First-principles data

In the lab, unstrained MgCu2SiSe4 (Pmn21) shows a volume of 21.98 Å³/atom (293 K, diffraction). When wurtz-stannite MgCu2SiSe4 (uniaxial strain ε = -2.4% along [010]) is calculated with r²SCAN, the cell volume per atom is 21.8 Å³ per atom.
In the lab, unstrained TiO2 (P42/mnm) shows a volume of 10.41 Å³/atom (diffraction). We ran GFN1-xTB (tight binding) on titania-B (uniaxial strain ε = +1.5% along [001]) and found that its cell volume per atom is 10.6 Å³ per atom.
When tetragonal Mn3FeNi2 (P4/mmm, #123) is calculated with GGA-PBEsol, the cell volume per atom is 11.4 Å³ per atom.
We ran MS-PBEl on PbBi2TiO6 (R3) and found that its cell volume per atom is 15.6 Å³ per atom.
When tetragonal KZnHgGaSe4 (I-4, #82) is calculated with HSE, the cell volume per atom is 28.6 Å³ per atom.
We ran r²SCAN on WFe3Si2 (P4/mmm) and found that its cell volume per atom is 11.0 Å³ per atom.
Experiment gives unstrained GdTaO4 (P2/c) a volume of 12.61 Å³/atom (diffraction). When M'-gadolinium orthotantalate ((001) in-plane biaxial strain of +1%) is calculated with r2SCAN0, the cell volume per atom is 12.7 Å³ per atom.
We ran HSE on hexagonal AlCd (P-6m2, #187) (3:3 superlattice) and found that its cell volume per atom is 19.8 Å³ per atom.
When rhombohedral Bi2Sn3Sb6 (R3m, #160) is calculated with vdW-DF2, the cell volume per atom is 36.7 Å³ per atom.
When rhombohedral Pb3CdSnS5 (R3m, #160) is calculated with PET-OMat-S (machine-learned potential), the cell volume per atom is 25.3 Å³ per atom.
When cubic Ti2MoCu (Fm-3m, #225) is calculated with PET-OMat-S (machine-learned potential), the cell volume per atom is 15.1 Å³ per atom.
When cubic ordered Sr0.5Ca0.5Au (Fm-3m, #225) is calculated with LDA, the cell volume per atom is 23.7 Å³ per atom.
When cubic W2ZnO4 (Fd-3m, #227) ((111) in-plane biaxial strain of -2.25%) is calculated with PET-MAD-S 1.6 (machine-learned potential), the cell volume per atom is 11.1 Å³ per atom.
We ran PET-OMAD-S (machine-learned potential) on Au5In (P4/mmm) and found that its cell volume per atom is 17.8 Å³ per atom.
When GaTeI (P-1) is calculated with LDA, the cell volume per atom is 33.2 Å³ per atom.
We ran r²SCAN on monoclinic Zn3PdAg (C2/c, #15) and found that its cell volume per atom is 14.7 Å³ per atom.
We ran r2SCAN0 on tetragonal Ga2AlPAs2 (I-4m2, #119) and found that its cell volume per atom is 21.6 Å³ per atom.
We ran optB88-vdW on rhombohedral ordered MgSe0.5Te0.5 (R-3m, #166) and found that its cell volume per atom is 24.1 Å³ per atom.
When CdZn4Se2Te3 (R3m) (+2% uniaxial strain along [1-100]) is calculated with HISS+SOC, the cell volume per atom is 27.5 Å³ per atom.
We ran BEEF-vdW on trigonal RbTlS (P3m1, #156) and found that its cell volume per atom is 37.5 Å³ per atom.
We ran r²SCAN on monoclinic In3AlSbP3 (Pm, #6) and found that its cell volume per atom is 26.4 Å³ per atom.
When monoclinic LuScHf2Ge8 (Cm, #8) is calculated with SevenNet-0 (machine-learned potential), the cell volume per atom is 18.9 Å³ per atom.
When tetragonal ordered PbS0.8Se0.2 (I4/mmm, #139) is calculated with r²SCAN, the cell volume per atom is 27.2 Å³ per atom.
When cubic Nb6TiPt (Pm-3, #200) is calculated with GGA-PBEsol, the cell volume per atom is 17.2 Å³ per atom.
When AlBr2I (P63/mmc) is calculated with PET-OMat-S (machine-learned potential), the cell volume per atom is 33.0 Å³ per atom.
We ran PET-OMat-S (machine-learned potential) on rhombohedral GeC (germanium carbide) (R-3m, #166) ((10-10) in-plane biaxial strain of +1.5%) and found that its cell volume per atom is 12.9 Å³ per atom.
We ran GGA-PBEsol on monoclinic GdSiO (C2/m, #12) and found that its cell volume per atom is 17.3 Å³ per atom.
When CaGa3Ge (Cm) is calculated with r²SCAN, the cell volume per atom is 20.7 Å³ per atom.
When Nb6IrSn (Pm-3) is calculated with r2SCAN+SOC, the cell volume per atom is 17.8 Å³ per atom.
When hexagonal Sr2NiCuAs2 (P-6m2, #187) is calculated with LDA, the cell volume per atom is 20.5 Å³ per atom.
We ran SevenNet-l3i5+D3(BJ) (machine-learned potential) on CsRbLi2Zn2O4 (C222) and found that its cell volume per atom is 14.7 Å³ per atom.
We ran MACE-MPA-0+D3(BJ) (machine-learned potential) on orthorhombic CN (Pnnm, #58) (uniaxial strain ε = +1% along [010]) and found that its cell volume per atom is 6.2 Å³ per atom.